Computed values

Measurements on MoN (P63mc) find a volume of 10.01 Å³/atom (diffraction). Calculations on NbO-type molybdenum mononitride with r²SCAN yield a V/N of 11.4 Å³/atom. With GGA-PBEsol, we obtain for cubic manganese hexafluorozirconate (+1% biaxial strain in the (001) plane) a V/N of 17.6 Å³/atom. Calculations on Zr3HfCN3 [I4mm] with HSE yield a V/N of 12.1 Å³/atom. With PET-MAD-S 1.6 (machine-learned potential), we obtain for B2AsP [P3m1] (1 + 1 superlattice) a V/N of 12.7 Å³/atom.